Calculated properties

According to PBEsol, Al1 Ir2 W1 (P4/mmm) has a bulk modulus of 297 GPa. At the PBEsol level, rock-salt CdO (at 2 GPa) shows a bulk modulus of 156 GPa. In the lab, CdO (Fm-3m) shows a bulk modulus of 147 GPa (powder, high-pressure X-ray diffraction). At the PBEsol level, Ba1 Pb1 Se2 (P4/mmm) shows a bulk modulus of 45 GPa. At the PBEsol level, cubic Mg₂Sn shows a bulk modulus of 44 GPa. In experiments on Mg2Sn (Fm-3m), the bulk modulus is 41.3 GPa (Voigt average from measured stiffnesses). At the PET-OMAD-S (machine-learned potential) level, Mo (Im3̄m) (at 7.5 GPa) shows a bulk modulus of 288 GPa. As measured, Mo (Im-3m) at ambient pressure has a bulk modulus of 261.2 GPa. At the PBEsol level, Al3 Rh1 (Pm3̄m) shows a bulk modulus of 147 GPa. At the PET-OMAD-S (machine-learned potential) level, 4H-ZnS shows a bulk modulus of 76 GPa. Measurements on ZnS (phase not stated) find a bulk modulus of 76.3 GPa. At the PBEsol level, 2H-SiC (P63mc) (+1.5% biaxial strain in the (10-10) plane) shows a bulk modulus of 202 GPa. When unstrained SiC (β, F-43m) is measured, the bulk modulus is 220 GPa.